Computed values

AM05 predicts that zinc-blende InAs (F-43m) has a polycrystalline shear modulus G of 27.3 GPa, an isotropic modulus of elasticity E of 70.0 GPa, a polycrystalline Poisson's ratio ν of 0.282, a C11 of 77.3 GPa, a C12 of 41.5 GPa and a C13 of 41.5 GPa. Experimentally, InAs (F-43m) has a shear modulus of 28 GPa, a Young's modulus of 74 GPa, a Poisson's ratio of 0.28 (polycrystal), a C11 of 83.29 GPa and a C12 of 45.3 GPa (single crystal, 300 K). LAK gives 413 MAX phase Ti4AlN3 a polycrystalline shear modulus G of 163 GPa, an isotropic modulus of elasticity E of 388 GPa, a polycrystalline Poisson's ratio ν of 0.192, a C11 of 429 GPa, a C12 of 106 GPa and a C13 of 107 GPa. In experiments on Ti4AlN3 (P63/mmc), the shear modulus is 127 GPa (polycrystal, less than 1 vol% TiN), the Young's modulus is 310 GPa and the Poisson's ratio is 0.22 (polycrystal, 295 K, ultrasonic pulse-echo). vdW-DF-cx predicts that CuRb2Cl4 (Cmce, #64) has a polycrystalline shear modulus G of 8.14 GPa, an isotropic modulus of elasticity E of 20.9 GPa, a polycrystalline Poisson's ratio ν of 0.281, a C11 of 41.5 GPa, a C12 of 11.2 GPa and a C13 of 11.0 GPa. RPBE predicts that B2 AgMg has a polycrystalline shear modulus G of 26.1 GPa, an isotropic modulus of elasticity E of 68.0 GPa, a polycrystalline Poisson's ratio ν of 0.301, a C11 of 72.5 GPa, a C12 of 49.1 GPa and a C13 of 49.1 GPa. Measurements on it find a C11 of 87.2 GPa (beta', single crystal, 77 K) and a C12 of 56.4 GPa (at 300 K, by ultrasonic pulse-echo, on a single crystal). PBE+D3 predicts that FeGdO3 (Pnma, #62) has a polycrystalline shear modulus G of 71.3 GPa, an isotropic modulus of elasticity E of 188 GPa, a polycrystalline Poisson's ratio ν of 0.318, a C11 of 262 GPa, a C12 of 141 GPa and a C13 of 131 GPa. r²SCAN+D3 gives α-Zr (P63/mmc) a polycrystalline shear modulus G of 41.3 GPa, an isotropic modulus of elasticity E of 108 GPa, a polycrystalline Poisson's ratio ν of 0.314, a C11 of 157 GPa, a C12 of 64.5 GPa and a C13 of 65.1 GPa. Measurements on it find a shear modulus of 34.34 GPa, a Young's modulus of 96 GPa (hcp), a Poisson's ratio of 0.34 (298 K), a C11 of 143.4 GPa (hcp, single crystal, 298 K), a C12 of 72.8 GPa (hcp, single crystal, 298 K) and a C13 of 65 GPa. r²SCAN0 predicts that YAB (YAl3B4O12) (R32, #155) has a polycrystalline shear modulus G of 96.0 GPa, an isotropic modulus of elasticity E of 251 GPa, a polycrystalline Poisson's ratio ν of 0.307, a C11 of 438 GPa, a C12 of 226 GPa and a C13 of 104 GPa. As measured, it has a C11 of 404.7 GPa (295 K, ultrasonic pulse-echo), a C12 of 211.4 GPa (295 K, ultrasonic pulse-echo) and a C13 of 97.5 GPa (295 K, ultrasonic pulse-echo). GGA-PBEsol gives B2 NiTi a polycrystalline shear modulus G of 30.0 GPa, an isotropic modulus of elasticity E of 85.2 GPa, a polycrystalline Poisson's ratio ν of 0.420, a C11 of 194 GPa, a C12 of 168 GPa and a C13 of 168 GPa. As measured, it has a Young's modulus of 83 GPa (austenite), a Poisson's ratio of 0.33 (austenite), a C11 of 180 GPa (B2) and a C12 of 150 GPa (B2). As measured, NiTi (phase not stated) has a shear modulus of 27 GPa (parent (austenite) phase).